We ran rVV10 on C<sub>6</sub>H<sub>14</sub>N<sub>4</sub>O<sub>4</sub>Te<sub>2</sub> (P-1, no. 2) (at 2 GPa) (remark: without LO-TO splitting) and found that its highest zone-center phonon frequency is 3397 cm-1.
When Ce<sub>2</sub>AsCl<sub>2</sub>I (P4mm, no. 99) (+3% uniaxial strain along [001], other dimensions held) is calculated with DFT (PBEsol), the largest spin moment on one atom is 0.946 μB, the energy relative to the unstrained cell is 7.024 meV/atom, the uniaxial stress, positive in tension is 3.001 GPa, the density of states within about 0.2 eV of the Fermi level is 2.813 states/eV per atom and the spin polarisation near the Fermi level is 96.49 %.
When CsMg<sub>3</sub>CdP<sub>3</sub> (Pmm2, no. 25) is calculated with DFT-LDA, the volume is 24 Å³/atom.
When magnesium silicon nitride (P-6m2, no. 187) is calculated with r2SCAN+D3(BJ), the volume is 13 Å³/atom.
We ran HSE06 hybrid DFT on YCuSnS3 (P21/m) (+3% biaxial strain in the (001) plane, other dimensions held) and found that its mean distance to the nearest neighbour is 2.475 Å, its shortest distance from Sn to its first shell of neighbours is 2.676 Å and its longest distance from Sn to its first shell of neighbours is 2.687 Å.
We ran r2SCAN+SOC on ordered BeSnP<sub>1.5</sub>As<sub>0.5</sub> (C2, no. 5) and found that its volume is 20 Å³/atom.
When InYZn (P-62m, no. 189) is calculated with r2SCAN meta-GGA, the volume is 22 Å³/atom.
When CoAlNO (Pmc2<sub>1</sub>, no. 26) is calculated with LAK (remark: not the ground state), the net magnetic moment is 0.8 μB/atom.
We ran DFT (PBEsol) on NbWCd2N4 (P-6m2) (at 5 GPa) and found that its volume is 11 Å³/atom.
We ran PET-MAD-S 1.6 (machine-learned potential) on Ti<sub>2</sub>ZrRuN<sub>4</sub> (P-6m2, no. 187) (at 6 GPa) and found that its volume is 10 Å³/atom.
We ran r2SCAN meta-GGA on ordered Ba<sub>0.5</sub>Sr<sub>0.5</sub>SeO<sub>4</sub> (P-3m1, no. 164) and found that its volume is 19 Å³/atom.
When unstrained SnTe (Fm-3m) is measured, the volume is 31.11 Å³/atom (diffraction). When SnTe (Pnma) (+2.4% biaxial strain in the (100) plane) is calculated with rev-vdW-DF2, the volume is 33 Å³/atom.
Experimentally, Ba2FeMoO6 (Fm-3m) has an ordered moment of 4.1 μB (for Fe, give or take 0.1, at 10 K, by neutron diffraction, on a powder). When double perovskite barium iron molybdate (Fm-3m, no. 225) (-1.6% biaxial strain in the (110) plane) is calculated with SOGGA, the density of states within about 0.2 eV of the Fermi level is 0.184 states/eV per atom, the spin polarisation near the Fermi level is -99.97 % and the largest spin moment on one atom is 3.700 μB.
We ran HSEsol on BaTa7O9 (P4/mmm) and found that its density of states within about 0.4 eV of the Fermi level is 0.139 states/eV per atom, its shear modulus (Hill average) is 159.8 GPa, its Young's modulus (Hill average) is 395.8 GPa, its elastic constant C11 is 584.7 GPa, its elastic constant C12 is 111.5 GPa and its elastic constant C13 is 117.0 GPa.
We ran DFT (PBEsol) on ordered Ba<sub>0.25</sub>Ca<sub>0.75</sub>O (Pm-3m, no. 221) and found that its shear modulus (Hill average) is 59.28 GPa, its Young's modulus (Hill average) is 148.3 GPa, its elastic constant C11 is 185.8 GPa, its elastic constant C12 is 56.20 GPa and its elastic constant C44 is 55.87 GPa.
When LuZrSbO<sub>6</sub> (P312, no. 149) is calculated with DFT (PBEsol), the lowest optical phonon at the zone centre (negative if imaginary) is 79.60 cm⁻¹.